First-principles data

| compound | symmetry | system | functional | remark | result | measured |
|---|---|---|---|---|---|---|
| GaAs | - | (110) surface, 4.0 Å film | r²SCAN | - | computed band gap 1.9 eV | bulk GaAs (F-43m): band gap = 1.43 eV (bulk) |
| TaNbSe8 | P422 | (100) surface, 17.7 Å film | GGA-PBE | - | density of states within about 0.2 eV of the Fermi level 0.281 states/eV per atom | - |
| CsRbPtCl<sub>6</sub> | F-43m | (110) surface, 3.7 Å film | GGA-PBE | - | electron affinity 4.3 eV | - |
| ordered Sc<sub>0.5</sub>Al<sub>0.5</sub>N | Cm | - | HSE | - | computed band gap 1.9 eV | - |
| Janus PtSSe | - | 2D slab, 4 layers | PBE+D3(BJ) | doubtful | density of states within about 0.2 eV of the Fermi level 0.164 states/eV per atom | - |
| TaNbS<sub>2</sub>Se<sub>2</sub> | C2/m | 2D slab, 2 layers | PBE+D3(BJ) | - | work function 5.0 eV | - |
| TiMoN<sub>2</sub> | P-3m1 | - | PET-OMAD-S (machine-learned potential) | - | bulk modulus 305 GPa | - |
| zinc blende Si<sub>0.5</sub>Ge<sub>0.5</sub> | - | Ge<sub>Si</sub><sup>0</sup> center, 32-atom cell | GGA-PBE | - | computed widest gap near the Fermi level 0.556 eV; computed gap between filled and empty levels 0.556 eV | Si0.5Ge0.5 (alloy, amorphous): optical gap = 1.45 eV (film, hydrogenated a-Si,Ge:H, about 50 at.% Ge, glow discharge, Tauc plot) |
| GaAlAsSb | R3m | As<sub>Ga</sub><sup>0</sup> center, 28-atom cell, from the pure elements | GGA-PBEsol | - | defect formation energy 1.5 eV | - |
| anti-CdI2-type Ti<sub>2</sub>O | - | (10-10) surface, 5.2 Å film | MACE-MPA-0 (machine-learned potential) | - | surface energy 2.0 J/m2 | - |
| hexagonal CMoN2Nb2 | No. 187 | (11-20) surface, 8.9 Å thick film | r²SCAN | - | computed band gap 0.0 eV | - |
| rock salt CsF | - | (110) surface, 8.4 Å film | GGA-PBEsol | - | surface energy 0.2 J/m2 | - |
| TaVO<sub>5</sub> | P2/m | - | GGA-PBE | - | volume 16 Å³/atom | TaVO5 (Pnma): volume = 16.19 Å³/atom (diffraction) |
| Nb<sub>2</sub>Mo<sub>2</sub>Se<sub>3</sub>S<sub>3</sub> | Pm | - | GGA-PBE | - | density of states within about 0.4 eV of the Fermi level 0.436 states/eV per atom; energy of mixing from NbMoSe3 and NbMoS3 in the P21/m structure 12.02 meV/atom | - |
| Sr<sub>2</sub>F<sub>3</sub>Cl | R3m | (11-20) surface, 8.3 Å film | PBE+D3(BJ) | - | computed smallest direct gap 4.987 eV | - |
| ordered Zr<sub>0.25</sub>Ti<sub>0.75</sub>O<sub>2</sub> | P2 | V<sub>Ti</sub><sup>0</sup> center (site 1 of 3), 24-atom cell | HSEsol | - | computed gap between filled and empty levels 1.633 eV; net spin moment of the cell 4 μB; largest spin moment on one atom 0.799 μB | - |